With r²SCAN+rVV10, we obtain for rock-salt CrN (space group Fm-3m) a largest local moment of 2.31 μB, a net magnetization of 0.00 T and an E(lowest non-FM order) − E(FM) of -258 meV per magnetic atom. When it is measured, the ordered moment is 2.4 μB (for Cr, in the orthorhombic phase below the Néel point, by neutron diffraction). Calculations on the (11-1) surface of MoMn8Ni9Al18 (space group C2/m) with r2SCAN meta-GGA yield a surface energy per unit area of 1.65 J/m^2.